Computed values

HTB-iron trifluoride in Cmcm was studied in r²SCAN+U, where its bulk modulus B equals 29 GPa. When FeF3 (R-3c) is measured, the bulk modulus is 14 GPa (time-of-flight neutron powder diffraction to 8.28 GPa).

Within r²SCAN, YNiSn3 in Pbcm is found to have a volume per atom of 22.6 A^3/atom.

CuMgAs in P4/nmm was studied in r²SCAN, where its bulk modulus B equals 87 GPa.

WIrO5 in P21 was studied in r²SCAN+rVV10 (remark: the magnetic order is undecided), where its total magnetic moment per atom equals 0.06 μB per atom.

Co13Fe2 in P-1 was studied in r²SCAN, where its calculated bandgap energy equals 0.00 eV.

MoCrYN4 in Pnma was studied in r²SCAN, where its mass per unit volume equals 5.28 g/cm^3, its energy relative to competing phases equals 43 meV/atom and its crystal binding energy relative to isolated atoms equals 5.63 eV/atom.

Cu2AgPO4 in P-42c was studied in r²SCAN+rVV10, where its mass per unit volume equals 5.78 g/cm^3, its energy relative to competing phases equals 179 meV/atom and its crystal binding energy relative to isolated atoms equals 4.50 eV/atom.

Ru2Sr7O12 in R32 (double counting: following, bands: pbesol, kelvin: 600) was studied in PBEsol+DMFT at 600 K, paramagnetic, where its calculated energy gap of the paramagnetic state from dynamical mean-field theory equals 1.1 eV, its largest long-lived local moment of the paramagnet along a single axis from dynamical mean-field theory equals 2.37 μ_B and its highest DMFT-calculated instantaneous local moment along the quantization axis equals 2.69 μ_B.